In3Al2P5 (space group R3m, rhombohedral) by PET-OMat-S (machine-learned potential) (remark: without LO-TO splitting) -> maximum zone-center phonon frequency (no LO-TO splitting) 433 cm^-1
BiSbS3 (space group C2/m, monoclinic), freestanding sheet, 2 layers thick by PBE+D3(BJ) -> hole eff. mass (directional harmonic avg.) 0.798 m_e
rock salt MgSe (space group Fm-3m, cubic), (001) surface, 8.2 Å slab by HSE06@PBE -> CBM depth below vacuum 3.2 eV
PtPdSi2 (space group Pmn2_1, orthorhombic) by PET-OMAD-S (machine-learned potential) -> min. optical phonon freq. at Γ (imag. as negative) 58.52 cm^-1
Li2Ga2Se3S (space group Cm), (010) surface, 3.9 Å film by PBEsol -> mean nearest-neighbour distance 2.335 Å, film thickness t from the outermost nuclear positions 2.852 Å, minimum nearest-neighbour distance 2.260 Å
CeZrNi4 (space group F-43m, cubic), vanadium substituting for Zr, 1 of 4 replaced by PBEsol -> ΔE_sub 0.8 eV
Bi2O2S (space group I4/mmm, tetragonal), (100) surface, 7.6 Å slab by SCAN (remark: doubtful: it includes the strain energy of another functional's geometry) -> surface energy per unit area 0.6 J/m^2
Sn3Ge8Si3 (space group Cm, monoclinic) by GFN1-xTB (tight binding) -> atomic volume 25 Å^3/atom
K4HgAsP (space group R3m, rhombohedral) by PBEsol -> formation energy from the elements -0.4 eV/atom
CuPt-ordered GaAlAs2 (space group R3m, rhombohedral), (11-20) surface, 10.2 Å slab by r²SCAN -> ionization potential 5.4 eV
Hg3AsSe4I (space group P6_3mc, hexagonal), freestanding sheet, number of layers: 1 by HSE06@PBE -> theoretical minimum direct band gap 2.641 eV
L12 PtNi3 (space group Pm-3m), (111) surface, 4.2 Å film by PBEsol -> surface energy per unit area 2.1 J/m^2
HfZrSe4 (space group P-3m1), neutral Cu interstitial, 24-atom cell by B3LYP (remark: doubtful) -> total magnetization of the cell 0.500 μ_B, maximum local spin moment 0.055 μ_B
GeCSi6O16 (space group P-4, tetragonal) by PBEsol -> crystallographic density D_x 2.623 g cm⁻³, mean nearest-neighbour distance 1.580 Å, unit-cell parameter a 6.751 Å, c-axis length 7.072 Å, mean interatomic distance between germanium and its 4 nearest neighbouring atoms 1.747 Å, mean interatomic distance between carbon and its 4 nearest neighbouring atoms 1.391 Å
WCr2Si6 (space group C222, orthorhombic), neutral W-site vacancy (V_W), 36-atom cell, μ_i = μ_i(pure element) by PBEsol -> ΔE_f 2.6 eV
Li2GaPTe (space group P4/mmm), (110) surface, 5.1 Å film by PET-OMAD-S (machine-learned potential) -> surface energy per unit area 0.4 J/m^2
MnZn4Se5 (space group R3m, rhombohedral), (11-20) surface, 6.1 Å slab by AM05 -> maximum local spin moment 4.683 μ_B
GeC (space group P-6m2), sheet, 1 layer by HSE06@PBE -> theoretical minimum direct band gap 2.825 eV
Pb2TeSe (space group P4/mmm) by r²SCAN -> atomic volume 32 Å^3/atom
CeRu2Si2 (space group I4/mmm, tetragonal) by PBEsol -> atomic volume 17 Å^3/atom; vs measured: volume 17.15 Å³/atom (diffraction)
MnSe (space group R-3m, rhombohedral), neutral Mn-site vacancy (V_Mn), 28-atom supercell by PBEsol (remark: doubtful: the moment doesn't fit the electron count, so bands are partly filled on this k-mesh) -> total magnetization of the cell 4.181 μ_B, maximum local spin moment 4.061 μ_B
LaY2LuO6 (space group P3m1), Sr substituting for Y (4-fold site), 1 in 6 by PBE -> theoretical maximum gap around the Fermi energy 4.163 eV, theoretical HOMO-LUMO energy gap ΔE_HL 0.000 eV
CuI (space group P3m1, trigonal), freestanding sheet, 3 layers thick by PBE -> theoretical energy band gap 1.7 eV; vs measured: bulk CuI (sphalerite, F-43m): band gap 2.95 eV (298 K, direct)
ZnS, (110) film, about 10 Å thick, with Se for the outermost S by PBE -> theoretical energy band gap 2.2 eV